CdCrO4 (Cmcm): calculated and measured properties

### Density
| source | value | notes |
|---|---|---|
| measured | 4.5 g/cm³ | orthorhombic, 298 K |
| measured | 4.42 g/cm³ | - |
| r2SCAN+U | 4.41 g/cm³ | calculated |
| HSE06+D3 | 4.51 g/cm³ | calculated |
| DFT (r2SCAN) | 4.41 g/cm³ | calculated |
| DFT (PBE) | 4.19 g/cm³ | calculated |
| r2SCAN+rVV10 | 4.52 g/cm³ | calculated |

### Volume
| source | value | notes |
|---|---|---|
| measured | 14.29 Å³/atom | diffraction |
| r2SCAN+rVV10 | 13.99 Å³/atom | calculated |
| HSE06+D3 | 14.03 Å³/atom | calculated |
| r2SCAN+U | 14.33 Å³/atom | calculated |
| DFT (PBE) | 15.1 Å³/atom | calculated |
| DFT (r2SCAN) | 14.33 Å³/atom | calculated |